First-principles data

crystal & symmetry & case & expt. & functional & remark & result \\
\hline
CdHgTeS & R3m, no. 160 & neutral vacant S site & - & r2SCAN+rVV10 & - & M_tot(with vacancy) − M_tot(pristine) 0.00 Bohr magnetons \\
InZnSbTe & R3m, no. 160 & - & - & r2SCAN+rVV10 & - & magnetization M 0.00 μB per atom \\
NiSc2As & Amm2, no. 38 & - & - & r2SCAN+rVV10 & - & bulk modulus K 113 GPa \\
12R-FeNaCs2F6 & - & - & - & r2SCAN+U & - & modulus of rigidity 20 GPa; elastic modulus (E) 50 GPa \\
Al5Ti3 & Cmmm, no. 65 & - & - & r²SCAN & - & bulk modulus K 116 GPa \\
rhombohedral Al4C3 & - & - & - & r2SCAN+rVV10 & - & magnetization M 0.00 μB per atom \\
SrSeO4 & I41/a, no. 88 & - & SrSeO4 (P21/c): volume 14.52 Å³/atom (diffraction) & r²SCAN & - & mean atomic volume 13.9 Å³/atom \\
Ta4Ba5O15 & P-3m1, no. 164 & ion: Cu, by: interstitial, directions: 1 & - & r2SCAN (on a learned potential's structures, which DFT didn't relax again where its forces were small, with any size correction from that potential's own relaxations) & - & E_m (Cu_i, lowest-barrier path) 1.72 eV \\
SbAsSe3 & Pnma, no. 62 & Sn on the Sb site & - & the study of a defect in HSE06 (with r2SCAN+rVV10's lattice and size correction) & - & donor level below the CBM (HSE06) 0.72 eV; defect acceptor charge transition level (CTL) relative to E_V from the HSE06 hybrid functional 0.28 eV; depth of the deepest CTL from the closest band edge (HSE06 hybrid functional) 0.28 eV \\
schreibersite (Fe3P) & - & - & - & r2SCAN, with faces that a learned potential relaxed and DFT didn't & - & E_form of a 5 nm particle from MLFF-relaxed slabs not re-relaxed in DFT -0.072 eV/atom \\
Zn9Pd2Ce & I41/amd, no. 141 & neutral vacant Zn site & - & r²SCAN & - & M_tot(with vacancy) − M_tot(pristine) 0.04 Bohr magnetons \\
Hf3LiN4 & I4/mmm, no. 139 & - & - & r²SCAN & - & bulk modulus K 243 GPa \\
Ga2CoMn & P4/mmm, no. 123 & - & Ga2CoMn (Fm-3m): saturation moment per atom 0.335 μB (5 K, magnetometry) & r²SCAN & - & magnetization M 0.65 μB per atom \\
CaSr4O5 & I4/m, no. 87 & - & - & G0W0 with spin-orbit coupling & - & theoretical band gap 5.73 eV \\
W3V4(112) surface & I4/mmm, no. 139 & - & - & r²SCAN & - & surface energy γ 3.25 J m-2 \\
Y2CoGe6 & Fm-3m & - & - & r²SCAN & - & magnetization M 0.00 μB per atom \\
Ca3AuSn3 & C2/m & neutral Sn vacancy & - & r²SCAN & - & M_tot(with vacancy) − M_tot(pristine) 0.00 Bohr magnetons \\
Mg2SeS & P-4m2, no. 115 & - & - & a hybrid's calculation of manganese's light (HSE06 ΔSCF on r2SCAN+U's structure, scaled to measurement) & - & photon energy of Mn(II) emission 2.2 eV \\
Zn2CaN2 & P-3m1, no. 164 & - & - & r2SCAN, without spin-orbit coupling, over all directions & - & electron effective mass 0.17 m₀ \\
Al23Ca16SbO52 & I-4, no. 82 & - & - & r²SCAN & - & enthalpy of formation -3.20 eV/atom \\
Ti6Al7 & R-3m & - & - & r²SCAN & the magnetic order is undecided & magnetization M 0.00 μB per atom \\
Zn4KAs2P & P4/mmm, no. 123 & - & - & r²SCAN & - & density 4.75 g/cm^3; decomposition energy (negative if stable) 10 meV atom⁻¹; cohesive energy (E_coh) 2.37 eV/atom \\
perovskite HfBaS3 & - & - & - & r2SCAN+rVV10 & - & bulk modulus K 82 GPa \\
Na3NbO4 & C2/m & - & - & r2SCAN+rVV10 & - & modulus of rigidity 53 GPa; elastic modulus (E) 129 GPa \\